compound & space group & measured & method & theoretical bandgap [eV] \\
\hline
VBiPbO5 & C2/m & - & r2SCAN & 2.82 \\
Mo2CdMgSr2Ba2O12 & R-3 & - & r2SCAN+rVV10 & 2.74 \\
AlReSi & P4/nmm & - & r2SCAN & 0.57 \\
KSbF6 & P42/mcm & - & HSE06 & 7.66 \\
Al14Sr12O33 & I-4 & - & r2SCAN & 1.94 \\
SrLaZnSbO6 & P-1 & - & HSE06 & 4.30 \\
CsZr2As3O12 & R-3c & - & HSE06 & 6.66 \\
S3O8 & P1 & - & HSEsol & 4.69 \\
ZnSrO2 & Pnma & ZnSrO2 (Pnma): band gap 3.95 eV (nanostructure, optical absorption edge) & DD-r2SCANH with spin-orbit coupling & 5.00 \\
LiCd5InS7 & Pm & - & HSEsol & 2.03 \\
TaThAlO6 & P2_12_12_1 & - & HSE06 & 5.32 \\
TlGe23Si11O72As & P1 & - & HSE06 & 4.77 \\
Ni3MgLi2O8 & R-3m & - & r2SCAN & 1.07 \\
Na8Mg9Al6SiP16 & P1 & - & HSE06 & 2.43 \\
Cs11La13N2Se3S20 & Pm & - & DD-r2SCANH with spin-orbit coupling & 2.50 \\
ZrTl2O3 & Cmcm & - & HSE06 & 2.25 \\